Ti2NbAlC2 [P3m1, #156], pressurized to 9 GPa by r²SCAN -> average volume per atom 12 A^3/atom
monoclinic zirconium(IV) oxide by SevenNet-0 (machine-learned potential) -> average volume per atom 12 A^3/atom [experiment: volume 11.88 Å³/atom (diffraction)]
Pd2GeSi [Pmc21, #26] by PET-OMAD-S (machine-learned potential) -> lowest zone-centre optic mode frequency (negative when imaginary) 91.62 cm-1
Sn2CGe [Pmm2, #25] by PBE -> electronic density of states near the Fermi level (within about 0.2 eV) 0.452 states/eV per atom, mean magnitude of the group velocity on the Fermi surface 6.082 10⁵ m/s
ZrHfO4 [I-4m2, #119], biaxial ε∥ = +3%, (001) plane by PBEsol (remark: without LO-TO splitting) -> ω_max(Γ) 561 cm-1
Zn3HgSeSTe2 [P3m1, #156] by Stillinger-Weber (force field) -> average volume per atom 26 A^3/atom
zinc metasilicate (ZnSiO3) [R32, #155], biaxial ε∥ = -1%, (0001) plane by PBE (remark: doubtful) -> hole conductivity effective mass (directional harmonic mean) 1.311 m₀
CdHg3Br8 [P-42m], +1% biaxial strain in the (001) plane by PBE+D3(BJ) -> average volume per atom 33 A^3/atom
In3GaAl4O12 [R3, #146], pressurized to 10 GPa by PBEsol -> volume strain εV -4.678 %
Ca2FeVO6 [C2/m, #12] by PBE+U -> enthalpy of formation -2.7 eV atom⁻¹
YZn [Pm-3m, #221], in the unit cell of LaZn by r²SCAN -> electronic density of states near the Fermi level (within about 0.2 eV) 0.874 states/eV per atom, mean magnitude of the group velocity on the Fermi surface 4.227 10⁵ m/s
WHfS2Se2 [Pm, #6] by r²SCAN -> theoretical energy band gap 0.0 eV
GeSi3O8 [Cmmm, #65], +1% biaxial (001) strain at constant perpendicular cell length by PBEsol -> lowest zone-centre optic mode frequency (negative when imaginary) 207.1 cm-1, relative permittivity εr (electronic contribution, averaged over directions) 3.704, directionally averaged long-wavelength refractive index 1.925
SnZrTe3 [R3m, #160] by PBEsol -> mass density 5.386 g/cm^3, average nearest-neighbor distance 2.850 Å, lattice constant a 7.888 Å, length of lattice vector c 10.18 Å, average Te-site bond length (3 nearest neighbors) 2.872 Å
NaAg2 [Fd-3m, #227] by r²SCAN -> electronic density of states near the Fermi level (within about 0.2 eV) 0.278 states/eV per atom
TaNbV2O10 [Pm, #6], biaxial ε∥ = -0.5%, (100) plane by WC -> CBM effective mass 1.28 m₀